We ran DFT (PBEsol) on AlB5N6 (space group P3m1) (remark: without LO-TO splitting) and found that its highest optical phonon frequency at Γ is 1245 cm⁻¹.

We ran PET-OMat-S (machine-learned potential) on Fe5BPb2 (space group No. 140) (remark: without LO-TO splitting) and found that its highest optical phonon frequency at Γ is 506 cm⁻¹.

We ran MACE-MPA-0 (machine-learned potential) on In3BiTe2 (space group No. 139) (remark: without LO-TO splitting) and found that its highest optical phonon frequency at Γ is 96 cm⁻¹.

We ran GFN1-xTB (tight binding) on Si2GeSn (space group Pmm2) (+4.5% biaxial strain in the (001) plane) (remark: without LO-TO splitting) and found that its highest optical phonon frequency at Γ is 419 cm⁻¹.

When BaAg2GaSe4 (space group No. 121) is calculated with DFT (PBEsol) (remark: without LO-TO splitting), the highest optical phonon frequency at Γ is 240 cm⁻¹.

When MgNiGa5 (space group No. 123) is calculated with DFT (r2SCAN) (remark: without LO-TO splitting), the highest optical phonon frequency at Γ is 252 cm⁻¹.

When Ag6ZnGa (space group P4/mmm) is calculated with DFT (PBEsol) (remark: without LO-TO splitting), the highest optical phonon frequency at Γ is 178 cm⁻¹.

We ran PET-OMat-S (machine-learned potential) on CsTlAg2Br4 (space group No. 23) (remark: without LO-TO splitting) and found that its highest optical phonon frequency at Γ is 224 cm⁻¹.

When Zn3PbHg2S6 (space group No. 1) is calculated with DFT (PBEsol) (remark: without LO-TO splitting), the highest optical phonon frequency at Γ is 334 cm⁻¹.

We ran DFT (PBEsol) on Na3Ba3Sb2Bi (space group P-62m) (remark: without LO-TO splitting) and found that its highest optical phonon frequency at Γ is 174 cm⁻¹.

When RbPtF6 (space group No. 166) is calculated with SevenNet-l3i5 (machine-learned potential) (remark: without LO-TO splitting), the highest optical phonon frequency at Γ is 553 cm⁻¹. Experimentally, RbPtF6 (R-3) has a highest zone-centre phonon of 639 cm⁻¹ (powder, 295 K, Raman).

We ran MACE-MPA-0 (machine-learned potential) on Ru2CoAl3 (space group P4/mmm) (remark: without LO-TO splitting) and found that its highest optical phonon frequency at Γ is 328 cm⁻¹.